{"formula": "Cs2Ag2SiC3", "sg": "#25", "xc": "DFT (PBEsol)", "volume [Å³/atom]": 32.7}
{"formula": "Mg3Zn2HgS6", "sg": "P3m1", "xc": "DFT (PBEsol)", "volume [Å³/atom]": 21.9}
{"formula": "L10 VIr", "sg": "P4/mmm", "xc": "DFT (PBEsol)", "volume [Å³/atom]": 13.5, "experimental value": "volume 13.79 Å³/atom (diffraction)"}
{"formula": "Cs2AgRhF6", "sg": "#225", "xc": "rev-vdW-DF2", "volume [Å³/atom]": 17.6}
{"formula": "magnesium orthogermanate", "sg": "#74", "case": "uniaxially strained by +2% along [001]", "xc": "r2SCAN+D3(BJ)", "volume [Å³/atom]": 10.2, "experimental value": "unstrained Mg2GeO4 (Fd-3m): volume 10.01 Å³/atom (diffraction)"}
{"formula": "ZnSnSe", "sg": "#156", "xc": "HISS", "volume [Å³/atom]": 22.5}
{"formula": "Ta2Si3C5", "sg": "P3m1", "case": "-0.75% uniaxial strain along [0001]", "xc": "MS-B86bl", "volume [Å³/atom]": 11.9}
{"formula": "Sr2AgMg", "sg": "Amm2", "xc": "BEEF-vdW", "volume [Å³/atom]": 36.4}
{"formula": "WMoSi2C4", "sg": "#156", "xc": "DFT (PBEsol)", "volume [Å³/atom]": 11.4}
{"formula": "BiAlO3", "sg": "#38", "xc": "r2SCAN meta-GGA", "volume [Å³/atom]": 11.2}
{"formula": "beta-HfMo2O8", "sg": "C2/c", "case": "-2% biaxial strain in the (001) plane", "xc": "r2SCAN+rVV10", "volume [Å³/atom]": 12.4}
{"formula": "BeZn3Se3Te", "sg": "Pmm2", "xc": "HISS", "volume [Å³/atom]": 22.5}
{"formula": "rhombohedral Ca3SiO5", "sg": "R3m", "case": "+1% uniaxial strain along [0001]", "xc": "r2SCAN meta-GGA", "volume [Å³/atom]": 13.7, "experimental value": "unstrained Ca3SiO5 (R3m): volume 13.10 Å³/atom (diffraction)"}
{"formula": "Ti4IrAg", "sg": "P4/mmm", "xc": "HSE06 hybrid DFT", "volume [Å³/atom]": 16.3}
{"formula": "MgLa2TlN", "sg": "#123", "xc": "DFT (PBEsol)", "volume [Å³/atom]": 23.2}
{"formula": "Nb2Mo", "sg": "#123", "xc": "DFT (PBEsol)", "volume [Å³/atom]": 16.7}
{"formula": "SrMgC2O6", "sg": "#148", "case": "+2% equibiaxial strain in (0001)", "xc": "DFT (PBEsol)", "volume [Å³/atom]": 11.6}
{"formula": "A15 Ta3Au", "xc": "rev-vdW-DF2", "volume [Å³/atom]": 17.7, "experimental value": "volume 17.78 Å³/atom (diffraction)"}
{"formula": "HfZrCO", "sg": "R3m", "xc": "DFT (PBEsol)", "volume [Å³/atom]": 12.3}
{"formula": "ordered InP0.8Sb0.2", "sg": "#82", "xc": "PBEsol+D3(BJ)", "volume [Å³/atom]": 26.7}
{"formula": "CdZnHg2SeTe3", "sg": "#8", "xc": "Stillinger-Weber (force field)", "volume [Å³/atom]": 30.8}
{"formula": "Ba2CuZn", "sg": "#160", "case": "at a pressure of 1.5 GPa", "xc": "MS-PBEl", "volume [Å³/atom]": 35.2}
{"formula": "Al2InP3", "sg": "P6322", "case": "-3.6% biaxial strain in the (10-10) plane", "xc": "r2SCAN+rVV10", "volume [Å³/atom]": 17.1}
{"formula": "Li3AgSr4As4", "sg": "#121", "xc": "SOGGA", "volume [Å³/atom]": 22.9}
{"formula": "CsZnAs", "sg": "#12", "case": "at a pressure of 1 GPa", "xc": "DFT (PBEsol)", "volume [Å³/atom]": 30.2}
{"formula": "Mg2Zn4SSe2Te3", "sg": "Pm", "xc": "r2SCAN meta-GGA", "volume [Å³/atom]": 26.3}
{"formula": "Rb2AuBr", "sg": "#225", "xc": "vdW-DF3-opt2", "volume [Å³/atom]": 34.1}
{"formula": "CaNiCu2", "sg": "R3m", "xc": "HSE06 hybrid DFT", "volume [Å³/atom]": 17.9}
{"formula": "Ag4SnIn", "sg": "#123", "xc": "PET-OMat-S (machine-learned potential)", "volume [Å³/atom]": 20.2}
{"formula": "Si3CO8", "sg": "#5", "xc": "DFT-LDA", "volume [Å³/atom]": 11.1}
{"formula": "Pb4SSe2Te", "sg": "#25", "xc": "rev-vdW-DF2", "volume [Å³/atom]": 31.5}
{"formula": "H6O2ICl", "sg": "R3m", "xc": "r2SCAN+rVV10", "remark": "doubtful: it relaxed to a cell whose proportions differ from the given one's by over 8%", "volume [Å³/atom]": 13.3}